formula & symmetry & case & method & remark & result & measured \\
\hline
Mg2 O3 Zn1 & P-3m1 & +1% biaxial strain in the (0001) plane & GGA-PBEsol & - & conduction-band effective mass 0.30 m_e & - \\
Zn2SSe & Cm & +5.4% shear strain between [001] and [010] & LDA & - & hole effective mass mh* harmonically averaged over directions 0.359 m_e; strain-induced change in total energy 5.058 meV per atom; σ_shear 1.460 GPa & - \\
WS3 & Pm-3m & - & vdW-DF-C09 & - & density of electronic states g(E) within roughly 0.2 eV on either side of the Fermi level 0.630 states/eV per atom; average Fermi velocity 5.568 10⁵ m/s & - \\
tin monoxide & Fm-3m & - & vdW-DF-cx & - & ΔEf -1.07 eV/atom & SnO (P4/nmm): formation enthalpy = -280.7 kJ/mol (298 K) \\
C5 Ge2 Si5 & P3m1 & at 2 GPa & GFN1-xTB (tight binding) & doubtful: it relaxed to a cell whose proportions differ from the given one's by over 8% & V/N 13.4 Å³ per atom & - \\
CuAu-ordered Ga2PAs & P-4m2 & - & GFN1-xTB (tight binding) & - & bulk modulus K 63 GPa & - \\
Nb1 W1 & R-3m & - & r²SCAN & - & calculated density 13.24 g/cm³; mean NN distance 2.803 Å; cell parameter a 2.803 Å; cell parameter along the c axis 15.30 Å; average nearest-neighbor distance at the 12-coordinate Nb site 2.911 Å & - \\
cubic barium titanate & Pm-3m & - & PW91 & - & V/N 13.0 Å³ per atom & volume = 12.86 Å³/atom (diffraction) \\
Sn2LaNbO6 & Fm-3m & - & optB88-vdW & - & conduction-band effective mass 0.27 m_e & - \\
Mg1 Ru1 Sn4 & I4/mcm & - & GGA-PBEsol & - & V/N 21.7 Å³ per atom & volume = 21.21 Å³/atom (diffraction) \\
Al4 Ni1 Pt1 & I422 & - & LDA & doubtful: it includes the strain energy of another functional's geometry & ΔEf -0.59 eV/atom & - \\
marcasite-type osmium diphosphide & - & - & r²SCAN & - & V/N 14.8 Å³ per atom & volume = 14.45 Å³/atom (120 K, diffraction) \\